TM gives CoFe7 (Fm-3m) a density of states within about 0.2 eV of the Fermi level of 1.130 states/eV per atom, a spin polarisation near the Fermi level of -73.25 % and a largest spin moment on one atom of 2.633 μB.
LDA (VWN) gives Zr3MnAl3Si2 (P-62m) a density of states within about 0.2 eV of the Fermi level of 0.490 states/eV per atom.
rMS-RPBEl gives TmMn2Ge2 (I4/mmm) (+3% biaxial strain in the (110) plane, other dimensions held) a density of states within about 0.2 eV of the Fermi level of 1.339 states/eV per atom, a spin polarisation near the Fermi level of -77.34 % and a largest spin moment on one atom of 2.495 μB. When unstrained TmMn2Ge2 (I4/mmm) is measured, the ordered moment is 6.63 μB (polycrystal, for Tm, 2 K, neutron powder diffraction).
r2SCAN+SOC predicts that SrCo2O3 (Cmmm, #65) has a density of states within about 0.2 eV of the Fermi level of 0.436 states/eV per atom and a largest orbital moment on one atom, in size of 0.073 μB.
LDA gives Ni3Au (P63/mmc) a density of states within about 0.2 eV of the Fermi level of 1.917 states/eV per atom, a spin polarisation near the Fermi level of -76.64 % and a largest spin moment on one atom of 0.505 μB.
OFR2 predicts that In2AlSb3 (I4/mmm) (-3% uniaxial strain along [110]) has a density of states within about 0.2 eV of the Fermi level of 0.568 states/eV per atom.
r2SCAN-L predicts that HfAu5 (Cmmm, #65) has a density of states within about 0.2 eV of the Fermi level of 0.433 states/eV per atom.
optB86b-vdW gives Ba2NiZn3Si2 (P3m1, #156) a density of states within about 0.2 eV of the Fermi level of 0.457 states/eV per atom.